DFT results

At the r²SCAN level, ScAgAl [P-6m2] shows a volume per atom of 18.8 Å³/atom.
At the PET-OMat-S (machine-learned potential) level, Pb3SSe2 [C2/c, no. 15] (remark: without LO-TO splitting) shows a top zone-centre optical mode of 175 cm⁻¹.
At the HSE06 level, HfTiSe2Te2 [P3m1, no. 156] shows a DOS within ~0.2 eV of E_F of 0.154 states/eV per atom.
At the PBEsol level, LiMgPtBi [F-43m, no. 216] (remark: without LO-TO splitting) shows a top zone-centre optical mode of 296 cm⁻¹.
According to SevenNet-0 (machine-learned potential), TiNb2Si2C5 [P3m1, no. 156] has a lowest zone-center optical phonon frequency (negative if imaginary) of 52.36 cm⁻¹.
According to LDA, ZrCuPdAl [F-43m, no. 216] has a volume per atom of 15.2 Å³/atom.
According to PET-OMat-S (machine-learned potential), FeAu3 [Pmmn, no. 59] has a volume per atom of 16.7 Å³/atom.
At the r²SCAN level, Tl2TeCl2Br4 [I4/m, no. 87] shows a CBM effective mass of 0.59 m_e.
According to HSE06, TiNi2 [Fd-3m] (-1.6% uniaxial strain along [001]) has a volume per atom of 12.1 Å³/atom.
At the PET-MAD-S 1.6 (machine-learned potential) level, RbSnAs [R3m, no. 160] shows a B_0 of 29 GPa.
At the HSE06 level, Rh2CuPb [Fm-3m, no. 225] (remark: without LO-TO splitting) shows a top zone-centre optical mode of 188 cm⁻¹.
At the r²SCAN level, ordered SrS0.5Te0.5 [P4/mmm, no. 123] (remark: without LO-TO splitting) shows a top zone-centre optical mode of 170 cm⁻¹.
According to PBEsol, CuAt [F-43m, no. 216] has a ΔH_f of -0.09 eV per atom.
According to r²SCAN+SOC, Ti2Ir [I4/mmm] has a ΔH_f of -0.78 eV per atom.
According to r²SCAN, ScGe2 [Cmcm] (+2.4% uniaxial strain along [001]) has a lattice parameter along the a axis of 3.847 Å, a lattice constant b of 14.94 Å, a c of 3.879 Å, a ρ of 5.666 g/cm³, a ⟨d_NN⟩ of 2.705 Å and a minimum first-shell distance around Ge of 2.564 Å.
At the LDA level, Ca2BN2H [R-3m, no. 166] shows a volume per atom of 14.7 Å³/atom. Experimentally, Ca2BN2H (Pnma) has a volume of 14.04 Å³/atom (diffraction).
According to HSE06, KMgAgTe2 [I-4m2, no. 119] has a calculated E_gap of 2.23 eV.
At the HSE06 level, CdZnHg2STe3 [Amm2, no. 38] shows a calculated E_gap of 0.67 eV.
At the SCAN+rVV10 level, nickelous oxide [R-3m, no. 166] shows a largest single-site spin moment (m_max) of 1.577 μB. In experiments on it, the ordered moment is 1.8 μB (NaCl type, rhombohedrally distorted, for Ni).
At the HSE06 level, ordered Ga0.25Al0.75N [R3m, no. 160] (+2% biaxial strain in the (0001) plane) shows a calculated smallest direct gap of 4.294 eV. In experiments on Ga0.25Al0.75N (alloy, P63mc), the band gap is 5.2 eV (film, doped, 295 K, photoluminescence).
At the OFR2 level, TaNiGe [P-6m2, no. 187] shows a DOS within ~0.2 eV of E_F of 0.641 states/eV per atom and an average Fermi velocity of 2.274 10⁵ m/s.
At the optB88-vdW level, Fr2NaGaCl3F3 [Fmm2, no. 42] shows a calculated E_gap of 3.41 eV.
At the optPBE-vdW level, Bi3InSe3Te3 [R3m] shows a ΔH_f of -0.32 eV per atom.
At the r²SCAN+SOC level, VTaNbIr [F-43m, no. 216] (on the lattice of TiTaNbIr) shows a DOS within ~0.2 eV of E_F of 0.464 states/eV per atom.
At the PBEsol level, MnZn3Se4 [P-42m, no. 111] shows an isotropic shear modulus μ (Hill approximation) of 23.45 GPa, a Young's modulus (Voigt–Reuss–Hill average) of 62.50 GPa, a C11 of 82.35 GPa, a C12 of 52.52 GPa, a C13 of 52.27 GPa and a C33 of 81.49 GPa.
At the PBEsol level, ScAgSn [P-6m2, no. 187] (on the lattice of ScAgGa) shows a ρλ figure of merit for basal-plane transport of 16.39 10⁻¹⁶ Ω m² and a c-axis resistivity–mean free path product of 9.605 10⁻¹⁶ Ω m².
At the r²SCAN level, RbLuTe2 [R-3m] (remark: without LO-TO splitting) shows a top zone-centre optical mode of 144 cm⁻¹.
According to PET-OMAD-S (machine-learned potential), RbLiCaSe2 [I-4m2, no. 119] has a volume per atom of 29.8 Å³/atom.
At the r²SCAN level, IrNiCu [I4mm, no. 107] (at 7.5 GPa) (remark: without LO-TO splitting) shows a top zone-centre optical mode of 280 cm⁻¹.
According to rVV10, Ge2STe [R3m] (at 6 GPa) has a lowest zone-center optical phonon frequency (negative if imaginary) of 53.39 cm⁻¹.
At the MS1 level, CaLuNi2As2 [P-3m1, no. 164] shows a DOS within ~0.2 eV of E_F of 0.419 states/eV per atom.
According to EAM (force field), MoCu5 [Cmmm, no. 65] (on the lattice of MoNi5) has a lowest zone-center optical phonon frequency (negative if imaginary) of 163.4 cm⁻¹.